Experiment gives BaTiO3 (R3m) a volume of 12.84 Å³/atom (diffraction). At the r2SCAN level, barium titanium oxide (BaTiO₃) [Cmc2₁] shows a volume of 13 Å³/atom. At the r2SCAN level, scheelite-type rubidium perrhenate shows a volume of 19 Å³/atom. According to r²SCAN+rVV10, (HF)(NOF3) [P21] has a volume of 12 Å³/atom. According to r²SCAN+rVV10, PbGeSe₂ [R3m] has a volume of 26 Å³/atom. According to r2SCAN, YPbSn₂ [P4/mmm] has a volume of 27 Å³/atom. According to r2SCAN, TlBrO₃ [R3m] has a volume of 18 Å³/atom. According to r2SCAN, Na2SrZrF8 [I422] has a volume of 14 Å³/atom. At the r²SCAN+rVV10 level, K₃Cu₄S₄ [C2/m] shows a volume of 21 Å³/atom. In experiments on GaO(OH) (Pnma), the volume is 8.19 Å³/atom (diffraction). At the r²SCAN+D4 level, GaO(OH) [R3m] shows a volume of 9 Å³/atom. At the r²SCAN+rVV10 level, LaPtSi3 [I4mm] shows a volume of 18 Å³/atom. According to r2SCAN, Zr₇Sn [P4/mmm] has a volume of 23 Å³/atom. At the r2SCAN level, Na₅SnTe [P6₃/mmc] shows a volume of 32 Å³/atom. At the r²SCAN+rVV10 level, Mg2PBr [Pna21] shows a volume of 27 Å³/atom. According to r²SCAN+rVV10, NaPdPCl₆ [P1̄] has a volume of 27 Å³/atom. At the r2SCAN level, Sc₄SnCN₂ [P3m1] shows a volume of 15 Å³/atom. According to r2SCAN, Pa₃Ir [I4̄2m] has a volume of 23 Å³/atom. According to r²SCAN+rVV10, Sn4P3 [R-3m] has a volume of 23 Å³/atom. At the r²SCAN+rVV10 level, Cu₆W₅S₁₀I₆ [P1] shows a volume of 22 Å³/atom. According to r2SCAN, BaLa₂SiN₄ [I4̄2d] has a volume of 16 Å³/atom. According to r²SCAN+rVV10, TlPbTeBr [Cmcm] has a volume of 34 Å³/atom. According to r2SCAN, ScNb₃Ru₄ [R3̄m] has a volume of 16 Å³/atom. Experimentally, CsGaCl4 (Pnma) has a volume of 31.91 Å³/atom (diffraction). At the r²SCAN+rVV10 level, caesium tetrachlorogallate (CsGaCl₄) [Pnma] shows a volume of 31 Å³/atom. At the r²SCAN+rVV10 level, PdPtGe2Se2 [P21] shows a volume of 18 Å³/atom. At the PBEsol level, Y₂TiAl₃ [R3̄m] shows a volume of 20 Å³/atom.